DFT results

We ran PBEsol on ordered ZnSe₀.₇₅Te₀.₂₅ (space group Cm) and found that its ΔHf is -0.58 eV per atom.
When ZrRu₂Ge (space group Fm3̄m) (lattice parameters set to TiRu₂Ge values) is calculated with MS2, the computed Eg (direct) is 0.524 eV.
We ran optB86b-vdW on SrPbHf₂O₆ (space group Imm2) (uniaxially strained by -2% along [001]) and found that its computed VBM–CBM gap is 3.56 eV.
We ran r2SCAN on WNi4 (space group I4/m) (-1% uniaxial strain along [100]) and found that its wavenumber of the lowest-lying optical phonon at the Brillouin zone centre (negative if imaginary) is 179.8 cm^-1.
When PbAg₂S₂ (space group P3̄m1) (lattice parameters set to BaAg₂S₂ values) is calculated with PBEsol, the computed Eg (direct) is 0.255 eV.
We ran r2SCAN on CeFeGe₃ (space group I4mm) (at 5 GPa) (remark: doubtful: the average over energy may be far from the value at the Fermi level itself, and can even change the other way) and found that its DOS near EF (about ±0.2 eV) is 0.762 states/eV per atom.
We ran rVV10 on solid hydrogen peroxide (HO) (at 4 GPa) and found that its wavenumber of the lowest-lying optical phonon at the Brillouin zone centre (negative if imaginary) is 119.3 cm^-1.
We ran TM on Nb₃CN₂ (space group P6̄2m) and found that its DOS near EF (about ±0.2 eV) is 0.446 states/eV per atom.
We ran PET-OMat-S (machine-learned potential) on tetragonal YC₂ and found that its V/N is 14.0 Å³/atom. Experimentally, it has a volume of 13.95 Å³/atom (diffraction).
We ran PBEsol on CaPtN (space group P4₂/mmc) (biaxially strained by +4.5% in the (110) plane, cell otherwise fixed) and found that its wavenumber of the lowest-lying optical phonon at the Brillouin zone centre (negative if imaginary) is 48.91 cm^-1.
We ran LDA on ordered AlP₀.₂₅As₀.₂₅Sb₀.₅ (space group R3m) and found that its computed VBM–CBM gap is 0.56 eV.
We ran r2SCAN+D3(BJ) on NaBVO₄ (space group I4̄) and found that its V/N is 12.0 Å³/atom.